{"compound": "cubic LiMgAs", "space_group": "No. 216", "method": "PET-OMat-S (machine-learned potential)", "volume [Å³/atom]": 19.9}
{"compound": "β-cristobalite-type GeO2", "space_group": "I-42d", "experiment": "GeO2 (amorphous, glass): Young's modulus = 43.3 GPa; GeO2 (amorphous, vitreous): shear modulus = 18.1 GPa (298 K)", "method": "DFT (PBEsol)", "shear modulus (Hill average) [GPa]": 17.61, "Young's modulus (Hill average) [GPa]": 43.40, "elastic constant C11 [GPa]": 59.78, "elastic constant C12 [GPa]": -5.61, "elastic constant C13 [GPa]": 22.79}
{"compound": "trigonal CaZn2Sb2", "space_group": "No. 164", "system": "-1% isotropic strain within the (0001) plane", "method": "r2SCAN meta-GGA", "energy relative to the unstrained cell [meV/atom]": 1.939, "mean in-plane stress, positive in tension [GPa]": -1.249}
{"compound": "orthorhombic WMoIrPt", "space_group": "No. 25", "method": "DFT (PBEsol)", "bulk modulus [GPa]": 336}
{"compound": "VFe2Cd", "space_group": "Fm-3m", "method": "DFT (PBEsol)", "remark": "doubtful", "bulk modulus [GPa]": 167}
{"compound": "rhombohedral Zr2CN", "space_group": "No. 160", "method": "r2SCAN meta-GGA", "calculated band gap [eV]": 0.00}
{"compound": "hexagonal Hf2CN", "space_group": "No. 187", "method": "DFT (PBE)", "remark": "doubtful: it includes the strain energy of another functional's geometry", "formation energy [eV/atom]": -1.19}
{"compound": "tetragonal W2RhAl5", "space_group": "No. 123", "method": "r2SCAN meta-GGA", "elastic constant C33 [GPa]": 287.9, "elastic constant C44 [GPa]": 103.4, "Poisson's ratio (Hill average)": 0.296, "longitudinal speed of sound in a polycrystal [km/s]": 5.827, "transverse speed of sound in a polycrystal [km/s]": 3.134, "elastic Debye temperature [K]": 424.2}
{"compound": "cubic HgF2 (mercuric fluoride)", "space_group": "No. 225", "system": "at 1.5 GPa", "experiment": "HgF2 (Fm-3m) at ambient pressure: volume = 14.17 Å³/atom (diffraction)", "method": "DFT (PBEsol)", "volume [Å³/atom]": 14.0}
{"compound": "trigonal SrAlSiH", "space_group": "No. 156", "method": "DFT (PBEsol)", "volume [Å³/atom]": 18.4}
{"compound": "CsCl-type LiAg", "space_group": "Pm-3m", "system": "+2% biaxial strain in the (110) plane, other dimensions held", "method": "DFT (PBEsol)", "mean distance to the nearest neighbour [Å]": 2.707, "shortest distance from Li to its first shell of neighbours [Å]": 2.707, "longest distance from Li to its first shell of neighbours [Å]": 2.743}
{"compound": "trigonal WSiC2", "space_group": "No. 156", "method": "r2SCAN meta-GGA", "volume [Å³/atom]": 11.6}
{"compound": "15R-SiC", "space_group": "R3m", "experiment": "SiC (P3m1): volume = 10.34 Å³/atom (diffraction)", "method": "GFN1-xTB (tight binding)", "volume [Å³/atom]": 11.3}
{"compound": "trigonal La2S3 (lanthanum sulfide)", "space_group": "No. 164", "method": "DFT (PBEsol)", "remark": "without LO-TO splitting", "highest zone-center phonon [cm-1]": 267}
{"compound": "Au", "space_group": "Fm-3m", "method": "vdW-DF-cx", "density of states within about 0.2 eV of the Fermi level [states/eV per atom]": 0.278, "mean Fermi velocity [10⁵ m/s]": 13.80}
{"compound": "CsCl-type rhodium aluminide", "method": "revPBE", "volume [Å³/atom]": 13.7}
{"compound": "LaYO3", "space_group": "P-6m2", "method": "DFT-LDA", "formation energy [eV/atom]": -3.62}
{"compound": "hcp zirconium", "method": "r2SCAN meta-GGA", "remark": "doubtful", "mean Fermi velocity [10⁵ m/s]": 3.433}
{"compound": "cubic cadmium fluoride", "system": "at 2.5 GPa", "experiment": "CdF2 (Fm-3m) at ambient pressure: electron mass = 0.4 m_e", "method": "DFT-LDA", "electron effective mass [m_e]": 0.38}
{"compound": "L12 Pt3Ag", "experiment": "a = 3.89 Å (L1_2)", "method": "DFT (PBEsol)", "density [g/cm³]": 18.82, "mean distance to the nearest neighbour [Å]": 2.786, "lattice constant a [Å]": 3.940, "mean distance from the Pt site to its 12 nearest neighbours [Å]": 2.786}
{"compound": "tetragonal Ag2AlGaTe4", "space_group": "No. 82", "method": "r²SCAN+rVV10", "hole mass (harmonic mean over directions) [m_e]": 0.224}
{"compound": "trigonal WSi2C3", "space_group": "No. 156", "method": "PET-OMat-S (machine-learned potential)", "formation energy [eV/atom]": 0.11}
{"compound": "tetragonal Cu2MoRu", "space_group": "No. 123", "method": "PET-MAD-S 1.6 (machine-learned potential)", "bulk modulus [GPa]": 188}
{"compound": "cubic ZrPtGe", "space_group": "No. 216", "experiment": "ZrPtGe (Pnma): volume = 16.91 Å³/atom (295 K, diffraction)", "method": "SevenNet-l3i5 (machine-learned potential)", "volume [Å³/atom]": 20.0}